{"formula": "C2 Ti3 V1", "sg": "Imma", "case": "(010) surface plane, top layer Ti, then TiVC2", "xc": "r2SCAN", "surface energy [J/m2]": 2.60}
{"formula": "La2MgRhO6", "sg": "P21/c", "xc": "r2SCAN", "V/N [A^3/atom]": 12.3, "measured": "volume = 12.37 Å³/atom (diffraction)"}
{"formula": "La2O2Se (lanthanum oxyselenide)", "sg": "P-3m1", "case": "zirconium substituting for lanthanum (Zr_La), under the most favorable growth conditions for the defect", "xc": "r²SCAN with HSE06 band edges", "defect formation energy ΔHD,q (q = +2, EF = EV) [eV]": -1.52, "defect formation energy ΔHD,q (q = +1, EF = EV) [eV]": -1.83}
{"formula": "F1 Na1 O4 P1 Y1", "sg": "C2/m", "case": "magnesium substituting for sodium (Mg_Na), under the most favorable growth conditions for the defect", "xc": "r²SCAN with HSE06 band edges", "defect formation energy ΔHD,q (q = +1, EF = EV) [eV]": -2.56, "defect formation energy ΔHD,q (q = 0, EF = EV) [eV]": 3.87, "defect formation energy ΔHD,q (q = -1, EF = EV) [eV]": 10.74}
{"formula": "Na1 Pr1 Te2", "sg": "Fd-3m", "case": "sodium interstitial (Na_i), under the most favorable growth conditions for the defect", "xc": "r²SCAN+rVV10 with HSE06 band edges", "defect formation energy ΔHD,q (q = +1, EF = EV) [eV]": -0.95, "defect formation energy ΔHD,q (q = 0, EF = EV) [eV]": 0.65}
{"formula": "Al4 In1 S7", "sg": "Pmn21", "case": "(100) surface plane, top layer InS, then AlS2, from the bulk band edges", "xc": "HSE06", "electron affinity [eV]": 5.02}
{"formula": "Ruddlesden–Popper Ba3Sn2O7", "case": "hydrogen in an interstitial position (H_i)", "xc": "HSE06", "remark": "further charges may be stable", "trap level Et − Ev (+/-) [eV]": 3.50, "trap depth Ec − Et (+/-) [eV]": 0.04}
{"formula": "Mo1 S1 Sb2", "sg": "C2/m", "case": "(001) surface plane, top layer Sb, then Sb and Mo", "xc": "r2SCAN", "WF [eV]": 4.57}
{"formula": "In1 Sb1 Sn2", "sg": "I-42d", "case": "(001) surface plane, top layer a half layer of Sn, then InSb", "xc": "r²SCAN+rVV10", "averaged surface energy E_surf [J/m2]": 0.63, "average isotropic surface stress (positive = tensile) [N/m]": 0.8}
{"formula": "V2O5 (vanadium pentoxide)", "sg": "C2/m", "case": "chlorine substituting for oxygen (Cl_O), 4i Wyckoff site with reduced coordinates (0.15, 0, 0.48)", "xc": "r²SCAN+rVV10 with HSE06 band edges", "remark": "further charges may be stable", "trap level Et − Ev (+/0) [eV]": 2.67, "donor ionization energy (+/0) [eV]": 0.47}
{"formula": "orthorhombic silicon diphosphide", "sg": "Pbam", "case": "hydrogen in an interstitial position (H_i), under the most favorable growth conditions for the defect", "xc": "r²SCAN+rVV10 with HSE06 band edges", "defect formation energy at mid-gap [eV]": 1.13}
{"formula": "As3 Ga2 In1", "sg": "Cc", "case": "magnesium substituting for gallium (Mg_Ga), Wyck. 4a, frac. coords. 0.5 0.25 -0.0, most defect-favoring growth limit", "xc": "r²SCAN+rVV10 with HSE06 band edges", "defect formation energy ΔHD,q (q = 0, EF = EV) [eV]": 0.91, "defect formation energy ΔHD,q (q = -1, EF = EV) [eV]": 0.92}
{"formula": "Er3 K4 O8 Sc1", "sg": "R-3m", "case": "chromium substituting for scandium (Cr_Sc)", "xc": "DD-RSH-CAM", "remark": "4f levels left out", "trap level Et − Ev (2+/+) [eV]": 0.47, "trap depth Ec − Et (2+/+) [eV]": 6.84, "trap level Et − Ev (+/0) [eV]": 1.64, "donor ionization energy (+/0) [eV]": 5.67, "acceptor ionization energy (0/-) [eV]": 5.08, "trap depth Ec − Et (0/-) [eV]": 2.23}
{"formula": "Li2CN2 (lithium cyanamide)", "sg": "I4/mmm", "case": "cadmium substituting for lithium (Cd_Li), under the most favorable growth conditions for the defect", "xc": "r²SCAN with HSE06 band edges", "defect formation energy at mid-gap [eV]": 2.69}
{"formula": "Mg2Ti3O8", "sg": "P63mc", "case": "Ti vacancy", "xc": "r²SCAN with HSE06 band edges", "ZPL of the conduction-band-to-defect transition (initial charge state -3) [eV]": 2.27, "lattice relaxation energy for electron capture by the -3 charge state [eV]": 1.12, "average vibrational quantum for electron capture by a centre of charge -3 [meV]": 62, "Huang–Rhys factor (lower bound) for electron capture in the -3 charge state": 18.0, "configuration-coordinate crossing-point barrier for electron capture by the -3 charge state [eV]": 0.30, "vertical emission energy for radiative electron capture by the -3 state [eV]": 1.16}
{"formula": "Mg3ZnSe4", "sg": "P-43m", "xc": "r²SCAN+rVV10", "minimum zinc–selenium bond distance d_min [Å]": 2.47, "minimum magnesium–selenium bond distance d_min [Å]": 2.56}
{"formula": "cuprite-type silver oxide", "case": "(111) surface plane, top layer O, then 4 Ag", "xc": "r2SCAN", "outward displacement of the outermost O atoms relative to the slab centre [Å]": -0.15}
{"formula": "Cs1 Mn1 Se3 Sm1", "sg": "Cmcm", "case": "(010) surface plane, top layer Cs, then 2 Se", "xc": "r²SCAN+rVV10", "remark": "4f levels left out", "mean in-plane tensile surface stress [N/m]": -0.2}
{"formula": "zinc-blende InP", "sg": "F-43m", "case": "C on P's site next to P on In's site", "xc": "r2SCAN", "E_bind for C_P (q = -1) + P_In (q = +2) -> (C_P-P_In) (q = +1) (energy released on pairing) [eV]": 0.93, "E_bind for C_P (q = -1) + P_In (q = +1) -> (C_P-P_In) (q = 0) (energy released on pairing) [eV]": 0.66, "E_bind for C_P (q = -1) + P_In (q = 0) -> (C_P-P_In) (q = -1) (energy released on pairing) [eV]": 0.45}
{"formula": "Cu2Cd0.5Zn0.5GeTe4", "sg": "I-42m", "case": "disordered solid solution", "xc": "HSE06", "calculated fundamental gap including spin–orbit effects [eV]": 0.38, "calculated lowest direct bandgap [eV]": 0.63, "calculated band gap bowing parameter [eV]": 0.03}
{"formula": "beta-sodium gallate", "case": "sodium interstitial (Na_i), under the most favorable growth conditions for the defect", "xc": "r²SCAN with HSE06 band edges", "defect formation energy at mid-gap [eV]": -0.54}
{"formula": "Cu1 In1 Mg2 S4", "sg": "I-42m", "case": "aluminum substituting for magnesium (Al_Mg), under the most favorable growth conditions for the defect", "xc": "r²SCAN with HSE06 band edges", "remark": "further charges may be stable", "defect formation energy at mid-gap [eV]": 0.00}
{"formula": "CsNS2O4F2", "sg": "P21/c", "case": "(10-1) surface, ending in O over N, from the bulk band edges", "xc": "HSE06", "VBM depth below vacuum [eV]": 8.82}
{"formula": "Ba3 Ca1 O9 Ru2", "sg": "P63/mmc", "case": "(10-10) surface plane, top layer 2 Ba (out of Ba2Ru2), then 2 O, 2 O, 2 Ru (out of Ba2Ru2) and 4 O, from the bulk band edges", "xc": "r2SCAN", "electron affinity [eV]": 2.12}
{"formula": "Mg1 O3 Sn2", "sg": "Pnma", "case": "(101) surface plane, top layer Sn (out of SnO), then O (out of Sn2O), Sn, O, Mg, O, 2 Sn (out of Sn2O), O (out of SnO) and O", "xc": "r2SCAN", "mean in-plane tensile surface stress [N/m]": 0.7}
{"formula": "Al1 P1 S1 Zn1", "sg": "R3m", "case": "neutral phosphorus vacancy (V_P), P-rich conditions", "xc": "r2SCAN", "defect formation enthalpy ΔHf [eV]": 4.81}
{"formula": "CdS (cadmium sulfide)", "sg": "P63mc", "case": "dysprosium substituting for cadmium (Dy_Cd), Wyckoff position 2b at (1/3, 2/3, 0.17), growth conditions that minimize the defect formation energy", "xc": "r²SCAN+rVV10 with HSE06 band edges", "defect formation energy at mid-gap [eV]": 0.30}
{"formula": "Ga3 Pt1 Sr2", "sg": "P-6m2", "case": "(10-12) surface plane, top layer PtGa, then Sr and, on the other side, top layer 2 Ga, then Sr", "xc": "r2SCAN", "averaged surface energy E_surf [J/m2]": 0.78, "average isotropic surface stress (positive = tensile) [N/m]": 0.3}
{"formula": "Cu2 S2 Se1 Si1", "sg": "Imm2", "case": "(100) surface plane, top layer Cu2 S2 Se1 Si1, then Cu2 S2 Se1 Si1, from the bulk band edges", "xc": "r2SCAN", "electron affinity [eV]": 4.53}
{"formula": "ordered InAs0.5P0.5", "sg": "P-4m2", "case": "magnesium substituting for indium (Mg_In), under the most favorable growth conditions for the defect", "xc": "r²SCAN+rVV10 with HSE06 band edges", "defect formation energy at mid-gap [eV]": 0.60}
{"formula": "pyrochlore gadolinium ruthenate", "case": "(110) surface plane, top layer a half layer of O, then a half layer of GdRu, a half layer of O and GdRuO3, from the bulk band edges", "xc": "r2SCAN", "electron affinity [eV]": 4.14}
{"formula": "HfO2 (hafnium oxide)", "sg": "Pca21", "case": "lanthanum-magnesium pair (La_Hf–Mg_Hf)", "xc": "HSE06", "acceptor ionization energy (0/-) [eV]": 0.95, "trap depth Ec − Et (0/-) [eV]": 5.13, "trap level Et − Ev (-/3-) [eV]": 1.75, "trap depth Ec − Et (-/3-) [eV]": 4.34}